Calculated properties

Compound  Space group  Case  observed  Functional  Remark  Volume [Å³ per atom]
La3Au3Bi4  I-43d  -  -  HSE06  -  27.8
cubic Mn3Ga  Fm-3m  -  -  r²SCAN  doubtful  14.6
MnCdAl2  I4/mmm  -  -  PBEsol  not the ground state; doubtful  15.0
Sc2SbTe  R-3m  -  -  LDA  -  24.0
CaTl2Se2O8  R-3m  -  -  SOGGA  -  15.4
Nb3CrC3  R3m  +1.5% biaxial strain in the (0001) plane  -  r²SCAN  -  11.8
L12 Ag3In  -  +2.4% uniaxial strain along [110]  unstrained Ag3In (Pm-3m): volume 17.79 Å³/atom (diffraction)  PBEsol  -  17.8
CaTlO3  Pm-3m  -  -  SCAN  -  14.6
ordered Ti3Te0.5S0.5  Amm2  Amm2 order with 0% unlike pairs  -  PBEsol  -  16.3
B2PN  Amm2  -  -  LDA  -  11.8
SiCl4  I-43m  at 0.5 GPa  -  r²SCAN+rVV10  -  29.6
Sr2Pd4Si3  I-4m2  -  -  r²SCAN  -  20.1
ordered Hg0.6Zn0.4S  R3m  +1% biaxial strain in the (11-20) plane  -  r²SCAN  -  23.6
Sn5S2SeTe2  C2/m  -  -  MACE-MPA-0 (machine-learned potential)  -  28.6
Cu2Ge  Fm-3m  -  -  r²SCAN  -  14.8
Nb3Co4Ge4  Immm  -  -  PBEsol  -  13.6
Gd2AgZn  P4/mmm  +1% biaxial strain in the (001) plane  -  r²SCAN  -  23.8
Ag2SiS2Se  Imm2  -  -  PET-OMAD-S (machine-learned potential)  -  21.8
KNbS3  Amm2  -1.2% uniaxial strain along [001]  -  r²SCAN  doubtful: it relaxed to a cell whose proportions differ from the given one's by over 8%  24.7
NaCl-type lutetium bismuthide  -  -0.5% uniaxial strain along [001]  -  rev-vdW-DF2  -  29.9
benzene chromium tricarbonyl  P2_1/m  -  volume 11.10 Å³/atom (100 K, diffraction)  r²SCAN+rVV10  -  10.4
Ta2Nb9  C2/m  +1.5% uniaxial strain along [001]  -  PBEsol  -  17.5
Na2TlNbO4  I-42m  -  -  PBEsol  -  16.3
In3SnBi  P2_1/m  -  -  HSE06  -  28.5
NaGeBiTe3  P3m1  +1% uniaxial strain along [0001]  -  PBEsol  -  30.0
PbCd2ZnSe4  Pm  Pm order with 62% unlike pairs  -  HSE06  -  29.0
UCuP2  I4/mmm  +4.5% biaxial strain in the (001) plane  -  PET-OMat-S (machine-learned potential)  -  17.1
Ir4Rh5Ni  P4/mmm  -1% uniaxial strain along [001]  -  PBEsol  -  13.4
3R-CuCNS  -  +0.8% uniaxial strain along [11-20]  unstrained CuCNS (Pbca): volume 16.53 Å³/atom (diffraction)  HSE06  -  18.1
Co4Pd3Ni  Immm  -  -  SevenNet-l3i5 (machine-learned potential)  -  12.6
CoRh  Pnma  -  -  HSE06  -  13.3
Ca2Al3GaSe8  Pm  -  -  PBEsol  -  24.5